{"formula": "monoclinic V₃TiO₈", "sg": "P2/m", "case": "at 10 GPa", "xc": "r2SCAN meta-GGA", "total magnetic moment per atom [μB per atom]": 0.25}
{"formula": "monoclinic GaSc₂Y₃N₆", "sg": "Cm", "xc": "r2SCAN meta-GGA", "hole effective mass (harmonic mean over directions) [m₀]": 0.440}
{"formula": "tetragonal ordered K₀.₅Na₁.₅CrF₆", "sg": "P4̄m2", "xc": "PBE+U", "largest single-site spin moment (m_max) [μ_B]": 2.000}
{"formula": "trigonal VTa₃C₂N₂", "sg": "P3m1", "xc": "GGA-PBE", "remark": "doubtful: it includes the strain energy of another functional's geometry", "E_f [eV per atom]": -0.65}
{"formula": "Be2C", "sg": "Fm-3m", "xc": "r2SCAN meta-GGA", "bulk modulus B [GPa]": 204}
{"formula": "monoclinic ordered Ta₁.₆Nb₀.₄B", "sg": "C2/m", "xc": "SevenNet-0 (machine-learned potential)", "lowest ω_opt(Γ) (< 0 if imaginary) [cm-1]": 44.48}
{"formula": "monoclinic PbSnGe₂Se₄", "sg": "Pm", "case": "+2.25% biaxial strain in the (001) plane, other dimensions held", "xc": "DFT-LDA", "remark": "doubtful", "m_e* [m₀]": 0.39}
{"formula": "monoclinic MoTa₃", "sg": "P2/m", "xc": "rev-vdW-DF2", "electronic density of states near the Fermi level (within about 0.2 eV) [states/eV per atom]": 1.067}
{"formula": "TlSnF3", "sg": "Pm-3m", "case": "at 3 GPa", "xc": "GGA-PBEsol", "atomic volume [Å^3/atom]": 18.8}
{"formula": "PtSnS₂Se₂", "case": "isolated sheet, +0.5% uniaxial strain in its plane, at right angles to a shortest lattice vector", "xc": "rev-vdW-DF2", "remark": "doubtful", "valence band maximum below the vacuum level [eV]": 5.54}
{"formula": "cubic strontium stannate", "xc": "GLLB-SC", "calculated bandgap energy [eV]": 3.13, "expt.": "SrSnO3 (orthorhombic perovskite, Pnma): band gap 4.27 eV (indirect)"}
{"formula": "cubic Bi₄Pt₃La₃", "sg": "I4̄3d", "xc": "GGA-PBEsol", "electronic density of states near the Fermi level (within about 0.4 eV) [states/eV per atom]": 0.787}
{"formula": "AlBN2", "sg": "P3m1", "case": "-2% uniaxial strain along [11-20]", "xc": "PBEsol+D3(BJ)", "m_e* [m₀]": 0.49}
{"formula": "NaBi2", "sg": "Fd-3m", "xc": "TPSS", "remark": "doubtful", "electronic density of states near the Fermi level (within about 0.2 eV) [states/eV per atom]": 0.626}
{"formula": "LiBiPb2O6", "sg": "R3", "xc": "MACE-MPA-0 (machine-learned potential)", "bulk modulus B [GPa]": 75}
{"formula": "trigonal NiZn₂O₃", "sg": "P3̄m1", "case": "-3% biaxial strain in the (0001) plane", "xc": "GGA-PBE", "total magnetic moment per atom [μB per atom]": 0.00}
{"formula": "orthorhombic ordered AuCl₀.₅I₀.₅", "sg": "Amm2", "xc": "DFT-LDA", "E_f [eV per atom]": -0.16}
{"formula": "hexagonal Hf₃C₂", "sg": "P6₃/mmc", "xc": "GGA-PBE", "density ρ [g/cm^3]": 12.12, "mean nearest-neighbour distance [angstrom]": 2.247, "a-axis length [angstrom]": 3.284, "lattice parameter c [angstrom]": 16.41, "first-shell ⟨d⟩ at the Hf site [angstrom]": 2.287}
{"formula": "tetragonal ordered Hf₀.₅Zr₀.₅O₂", "sg": "P4̄m2", "xc": "HSE06 hybrid DFT", "calculated lowest direct bandgap [eV]": 5.973}
{"formula": "rhombohedral ordered In₀.₅Ga₀.₅N", "sg": "R3m", "case": "-1% uniaxial strain along [0001]", "xc": "GGA-PBEsol", "calculated lowest direct bandgap [eV]": 0.232, "expt.": "In0.5Ga0.5N (alloy, wurtzite, P63mc): band gap 1.75 eV (film, 295 K, optical absorption)"}
{"formula": "trigonal ordered ZnSe₀.₅Te₀.₅", "sg": "P3m1", "case": "+0.75% biaxial strain in the (11-20) plane", "xc": "GLLB-SC", "calculated bandgap energy [eV]": 0.86, "expt.": "unstrained ZnSe0.5Te0.5 (alloy, F-43m): band gap 2.12 eV"}
{"formula": "cubic lead zirconate", "sg": "Pm3̄m", "xc": "GGA-PBE", "density ρ [g/cm^3]": 7.892, "mean nearest-neighbour distance [angstrom]": 2.262, "a-axis length [angstrom]": 4.177, "average distance from the Zr site to its 6 nearest neighbors [angstrom]": 2.089, "expt.": "density 7.9826 g/cm³ (cubic perovskite, 520 K, X-ray density from lattice constant), a = 4.16 Å (cubic perovskite, paraelectric, 523 K)"}
{"formula": "rhombohedral Ga₃ScO₆", "sg": "R3", "xc": "GFN1-xTB (tight binding)", "remark": "without LO-TO splitting", "top zone-centre optical mode [cm-1]": 591}
{"formula": "In2AlP2As", "sg": "P3m1", "xc": "GGA-PBEsol", "arithmetic mean of the Voigt and Reuss shear moduli [GPa]": 33.97, "isotropic Young's modulus in the Voigt–Reuss–Hill (VRH) scheme [GPa]": 87.40, "elastic stiffness coefficient c11 [GPa]": 119.4, "elastic stiffness coefficient c12 [GPa]": 45.19, "elastic stiffness coefficient c13 [GPa]": 38.34}